First-principles data

According to r2SCAN meta-GGA, Au₂CuTe₄V (P4̄2m, tetragonal) has an average electron effective mass of 1.62 mₑ. According to r2SCAN meta-GGA, Al₂FeMn (P4/mmm, tetragonal) (+2% isotropic strain within the (100) plane) has a density of states within about 0.2 eV of the Fermi energy of 0.764 states/eV per atom, an avg. Fermi velocity v_F of 3.449 10⁵ m/s, a spin polarisation near the Fermi level of -36.45 %, a max. atomic spin moment m_s of 3.209 Bohr magnetons, an energy difference ΔE with respect to the unstrained lattice of 22.41 meV/atom and a mean in-plane normal stress in the tension-positive convention of -3.867 GPa. At the r2SCAN meta-GGA level, ordered CuIn₀.₅Al₀.₅Se₂ (I4̄, tetragonal) (+0.75% isotropic strain within the (001) plane) shows a wavenumber of the lowest-lying optical phonon at the Brillouin zone centre (negative if imaginary) of 59.88 cm^-1. At the MACE-MPA-0 (machine-learned potential) level, Cd₅HfMgO₈ (Immm, orthorhombic) shows a volume per atom of 13.9 A^3/atom. At the HSE12s level, ordered Mg₀.₂₅Zn₀.₇₅ZrRh (I4mm, tetragonal) shows a density of states within about 0.4 eV of the Fermi energy of 0.489 states/eV per atom. According to DFT (PBEsol), ordered LiBa₀.₅Ca₀.₅Sb₀.₇₅As₀.₂₅ (Cm, monoclinic) (remark: doubtful: it relaxed to a cell whose proportions differ from the given one's by over 8%) has a ΔE_f of -0.99 eV atom⁻¹. At the HSE06 hybrid DFT level, IrNiSi (P4₂/mmc, tetragonal) shows a density of states within about 0.2 eV of the Fermi energy of 0.252 states/eV per atom. According to SG4, H₂InK (Cmcm, orthorhombic) has a compression modulus of 16 GPa. According to PET-OMat-S (machine-learned potential), AsIn₂N (P4/mmm, tetragonal) (at 4 GPa) has a volume per atom of 18.1 A^3/atom. At the PET-MAD-S 1.6 (machine-learned potential) level, CsKHgF6 (P3m1) shows a G_Hill of 11.94 GPa, an E_VRH of 31.55 GPa, a second-order elastic constant C11 of 50.22 GPa, a second-order elastic constant C12 of 28.25 GPa, a second-order elastic constant C13 of 19.80 GPa and a second-order elastic constant C33 of 35.90 GPa. According to DFT-LDA, Sc2PSe (P4/mmm) has a compression modulus of 107 GPa. At the HSE06 hybrid DFT level, FeNbO₄ (Pnc2, orthorhombic) (at the lattice parameters of ScNbO₄) shows a wavenumber of the lowest-lying optical phonon at the Brillouin zone centre (negative if imaginary) of 77.21 cm^-1. At the DFT-LDA level, CSiSn₂ (P3m1, trigonal) (uniaxial [0001] strain of +2%, laterally clamped) shows a wavenumber of the lowest-lying optical phonon at the Brillouin zone centre (negative if imaginary) of 65.28 cm^-1. According to DFT (PBEsol), MgGeN2 (Cm) has a G_Hill of 78.51 GPa, an E_VRH of 201.0 GPa, a Poisson's ratio (Voigt–Reuss–Hill average) of 0.280, a longitudinal wave velocity of the polycrystalline aggregate of 7.653 km/s and a transverse acoustic velocity v_T in polycrystalline form of 4.232 km/s. At the DFT (PBEsol) level, Y3InN (Pm-3m) (+1.5% biaxial strain in the (001) plane) shows a ρ(300 K) of 24.4 μΩ·cm. According to r2SCAN meta-GGA, AlBiO₄ (Cmmm, orthorhombic) has a volume per atom of 11.2 A^3/atom. According to r2SCAN meta-GGA, Au₂BaSi (Pmmn, orthorhombic) has a density of states within about 0.2 eV of the Fermi energy of 0.497 states/eV per atom. At the r2SCAN+D4 level, Br₃H₂I₂In (P1, triclinic) shows a volume per atom of 32.7 A^3/atom. According to CAM-B3LYP, CuOSY (P4/nmm, tetragonal) (at the lattice parameters of YCuOSe) has a calculated min. direct gap of 5.502 eV. According to DFT-LDA, ordered Hg₀.₂₅Zn₀.₇₅S₀.₅Se₀.₅ (Pm, monoclinic) has a directionally averaged hole effective mass (harmonic mean) of 0.225 mₑ, a G_Hill of 27.29 GPa, an E_VRH of 72.76 GPa, a Poisson's ratio (Voigt–Reuss–Hill average) of 0.333 and a longitudinal wave velocity of the polycrystalline aggregate of 4.287 km/s. According to r2SCAN meta-GGA, MgRhCuSn (F-43m) has a calculated bandgap energy of 0.00 eV. According to r2SCAN+D3(BJ)-ATM, spinel ZnGa2O4 (Fd-3m) (-1.5% uniaxial strain along [111], other dimensions held) (remark: without LO-TO splitting) has an ω_max(Γ) of 729 cm^-1. Experiment gives unstrained ZnGa2O4 (Fd-3m) a highest zone-centre phonon of 706 cm⁻¹ (powder, Raman). According to r2SCAN+rVV10, Nb₆NiRh (Pm3̄, cubic) has a ΔE_f of -0.19 eV atom⁻¹. At the MACE-MPA-0 (machine-learned potential) level, GaY₂ (I4/mmm, tetragonal) shows a G_Hill of 25.33 GPa, an E_VRH of 65.65 GPa, a second-order elastic constant C11 of 83.20 GPa, a second-order elastic constant C12 of 21.53 GPa, a second-order elastic constant C13 of 50.12 GPa and a second-order elastic constant C33 of 85.84 GPa. At the r2SCAN meta-GGA level, ZnSiN2 (I-42d) shows an average electron effective mass of 0.33 mₑ. At the TASK level, HNaO₄Se (I4̄, tetragonal) shows an average electron effective mass of 0.68 mₑ. According to DFT (PBEsol), BiHfLaO₆ (P312, trigonal) has a ΔE_f of -2.48 eV atom⁻¹. According to r2SCAN meta-GGA, AuMoNiTi (P4mm, tetragonal) has a volume per atom of 14.8 A^3/atom. According to r2SCAN+D3(BJ), Pt₂S₂Se₄Sn (C2/m, monoclinic) has a ΔE_f of -0.51 eV atom⁻¹. At the DFT (PBEsol) level, BiLaLi₂Te₄ (P2/m, monoclinic) (remark: without LO-TO splitting) shows an ω_max(Γ) of 222 cm^-1. At the PET-MAD-S 1.6 (machine-learned potential) level, BeCd₂Se₄Zn (R3m, rhombohedral) shows a ΔE_f of -0.76 eV atom⁻¹. At the DFT (PBEsol) level, ordered In₀.₅Ga₀.₅Sb₀.₇₅As₀.₂₅ (P3m1, trigonal) (+1.5% isotropic strain within the (0001) plane) shows a density of states within about 0.2 eV of the Fermi energy of 0.085 states/eV per atom, an energy difference ΔE with respect to the unstrained lattice of 4.088 meV/atom and a mean in-plane normal stress in the tension-positive convention of 1.419 GPa.